Task: estimate the DFT (PBE) result for HfTi$_{2}$VSe$_{8}$ (P2, no. 3).
Answer: atomic volume 25 Å3/atom

Task: estimate the DFT (PBEsol) result for Pb$_{3}$SSe$_{2}$ (I4/mmm, no. 139).
Answer: atomic volume 28 Å3/atom

Task: estimate the DFT (PBEsol) result for Sr2RuNbO6 (I4/m) (-0.8% biaxial strain in the (001) plane).
Answer: atomic volume 12 Å3/atom

Task: estimate the rSCAN result for fluorite-type cobalt disilicide (P = 4 GPa).
Answer: atomic volume 12 Å3/atom
In experiments on CoSi2 (Fm-3m) at ambient pressure, the volume is 12.87 Å³/atom (diffraction).

Task: estimate the PET-OMat-S (machine-learned potential) result for CuHfTiBi$_{3}$ (Pmm2, no. 25).
Answer: atomic volume 23 Å3/atom

Task: estimate the PET-MAD-S 1.6 (machine-learned potential) result for NbBGe$_{2}$ (R3m, no. 160).
Answer: atomic volume 15 Å3/atom

Task: estimate the MACE-MPA-0 (machine-learned potential) result for Y$_{2}$Re$_{4}$SiGeC$_{2}$ (Amm2, no. 38).
Answer: atomic volume 16 Å3/atom

Q: What does r2SCAN meta-GGA give for BiSbTe3 (R3m)?
A: The atomic volume is 33 Å3/atom.

Q: What does GFN1-xTB (tight binding) give for SnGeSi10 (Cm) (-1.2% biaxial strain in the (001) plane)?
A: The atomic volume is 22 Å3/atom.

Task: estimate the GFN1-xTB (tight binding) result for CuPt-ordered Ga$_{2}$PAs (uniaxial strain ε = -1% along [11-20]).
Answer: atomic volume 23 Å3/atom

Task: estimate the DFT (PBEsol) result for Ba$_{2}$Ni$_{2}$OS$_{2}$F$_{2}$ (I4/mmm, no. 139).
Answer: atomic volume 16 Å3/atom

Q: What does PET-OMAD-S (machine-learned potential) give for In2AlP3 (P-3m1) (P-3m1 order with 17% unlike pairs)?
A: The atomic volume is 19 Å3/atom.

Task: estimate the r2SCAN+SOC result for t-zirconia (+1.5% isotropic strain within the (001) plane).
Answer: atomic volume 12 Å3/atom
Experimentally, unstrained ZrO2 (P42/nmc) has a volume of 11.13 Å³/atom (diffraction).

Task: estimate the LAK result for SrPbTi$_{2}$O$_{6}$ (P4/mmm, no. 123) (P = 9 GPa).
Answer: atomic volume 12 Å3/atom

Q: What does revPBE give for Co$_{2}$FeCd (Fm-3m, no. 225)?
A: The atomic volume is 14 Å3/atom.

Q: What does DFT-LDA give for CrVS$_{4}$ (P-6m2, no. 187) (+1.5% isotropic strain within the (0001) plane) (remark: doubtful)?
A: The atomic volume is 16 Å3/atom.

Task: estimate the PBE+D3(BJ) result for HfZrSe$_{4}$ (C2/m, no. 12).
Answer: atomic volume 24 Å3/atom

Task: estimate the DFT (PBEsol) result for PtSi (platinum silicide) (P4/nmm, no. 129).
Answer: atomic volume 14 Å3/atom
Measurements on PtSi (Pnma) find a volume of 14.79 Å³/atom (diffraction).

Q: What does PET-OMat-S (machine-learned potential) give for LiMnSeTe (Cm, no. 8)?
A: The atomic volume is 26 Å3/atom.

Q: What does r2SCAN meta-GGA give for Ba$_{2}$FeNbO$_{6}$ (barium iron niobate) (P4/mmm, no. 123) (input structure: Amm2 (No. 38))?
A: The atomic volume is 13 Å3/atom.

Task: estimate the DFT (PBE) result for Hf$_{3}$Zr$_{2}$N$_{5}$ (R-3m, no. 166).
Answer: atomic volume 12 Å3/atom

Task: estimate the PW91 result for Ba$_{2}$BiNbO$_{6}$ (P4/mmm, no. 123) (P = 16 GPa).
Answer: atomic volume 15 Å3/atom

Q: What does DFT (PBEsol) give for WSeO$_{6}$ (P2$_{1}$, no. 4)?
A: The atomic volume is 13 Å3/atom.

Task: estimate the DFT (PBE) result for Mn$_{2}$SeTe (P-6m2, no. 187) (+1% isotropic strain within the (11-20) plane).
Answer: atomic volume 21 Å3/atom